DFT results

InBCO, sheet by GGA-PBEsol (remark: doubtful) -> ionization energy 7.4 eV
lead zirconate titanate 50/50 (Pb$_{2}$ZrTiO$_{6}$) [P4mm] by MACE-MPA-0 (machine-learned potential) (remark: doubtful: it relaxed to a cell whose proportions differ from the given one's by over 8%) -> energy relative to the P4/mmm structure -55.40 meV/atom
Sr$_{2}$ZrRuO$_{6}$ [I4/m], (001)-plane biaxial strain: -4.5% by MACE-MPA-0 (machine-learned potential) -> energy relative to the unstrained cell 46.75 meV/atom, mean in-plane stress, positive in tension -13.16 GPa
Th$_{3}$Ge$_{2}$ [P4/mbm], (001)-plane biaxial strain: -1.5% by r²SCAN -> volume 26 Å³/atom; vs experiment: unstrained Th3Ge2 (P4/mbm): volume = 26.51 Å³/atom (diffraction)
V$_{3}$AsO$_{7}$ [R3m] by r²SCAN -> net magnetic moment 0.5 μB/atom
Sn2SiGeO8 [Pmmn] by GGA-PBEsol -> mean electron effective mass 0.23 m_e
HfReS$_{2}$Se$_{2}$ [P$\bar{6}$m2], (0001)-plane biaxial strain: +2.4% by PBE+D3(BJ) -> density of states within about 0.2 eV of the Fermi level 0.403 states/eV per atom
Ba2TiTaO6 [P4/mmm], -2.25% biaxial strain in the (001) plane by GGA-PBE -> lattice constant a 3.984 Å, lattice constant c 8.304 Å, density 7.554 g/cm³, mean distance to the nearest neighbour 2.162 Å, shortest distance from Ba to its first shell of neighbours 2.793 Å, longest distance from Ba to its first shell of neighbours 2.963 Å
TiPtAl$_{2}$ [Fm$\bar{3}$m] by PET-OMat-S (machine-learned potential) -> formation energy -0.6 eV/atom
In3GaSe3S [P3m1] by PET-OMAD-S+D3(BJ) (machine-learned potential) -> lowest optical phonon at the zone centre (negative if imaginary) 23.75 cm⁻¹
tin monocarbide (SnC) [Pnnm] by GGA-PBEsol -> lowest optical phonon at the zone centre (negative if imaginary) 79.82 cm⁻¹
RbW$_{2}$O$_{6}$ [Fm$\bar{3}$m] by vdW-DF-cx -> volume 13 Å³/atom
Al$_{4}$Sb$_{3}$As [P$\bar{4}$3m] by PBE+D3(BJ) (remark: doubtful: it includes the strain energy of another functional's geometry) -> formation energy -0.1 eV/atom
Sr2BiNbO6 [P4/mmm] by GGA-PBEsol -> volume 15 Å³/atom
Ti3Mn3InSb [Amm2] by optB88-vdW (remark: doubtful) -> net magnetic moment 0.5 μB/atom
ZnCu$_{2}$ [I4/mmm] by r²SCAN -> density of states within about 0.2 eV of the Fermi level 0.280 states/eV per atom, mean Fermi velocity 11.48 10⁵ m/s
Cs$_{2}$BrI [P4/mmm] by GGA-PBE -> shear modulus (Hill average) 4.49 GPa, Young's modulus (Hill average) 11.56 GPa, elastic constant C11 14.77 GPa, elastic constant C12 9.27 GPa, elastic constant C13 3.17 GPa
Mo$_{2}$SSe$_{3}$ [P3m1], (0001)-plane biaxial strain: -0.75% by HSE06@PBE -> calculated smallest direct gap 1.782 eV
GeSi5N8 [Pm], -2% biaxial strain in the (001) plane by HSE06@PBE -> calculated band gap 5.7 eV
Ag$_{3}$AuIn$_{4}$N$_{4}$I$_{4}$ [C2], +1.2% [010] uniaxial strain by GGA-PBE -> energy relative to the unstrained cell 0.462 meV/atom, uniaxial stress, positive in tension 0.529 GPa
HfTi3Si3Ge [Pm], +2.4% biaxial strain in the (010) plane by PET-OMAD-S (machine-learned potential) -> volume 16 Å³/atom
GeTaVS$_{6}$, sheet by DFT-LDA -> ionization energy 5.8 eV
GaBPSb [P3m1], -0.8% biaxial strain in the (10-10) plane by DFT-LDA -> volume 18 Å³/atom
Rb$_{3}$NbO$_{8}$ [I$\bar{4}$2m] by GGA-PBE (remark: doubtful) -> hole mass (harmonic mean over directions) 4.591 m_e